Calculated properties

ErKTe2 in R-3m
functional: MACE-MPA-0 (machine-learned potential)
V/N: 36 Å³ per atom
lab value: volume 34.06 Å³/atom (diffraction)

CdS in P3_121
functional: r2SCAN
V/N: 22 Å³ per atom
lab value: CdS (F-43m): volume 24.81 Å³/atom (diffraction)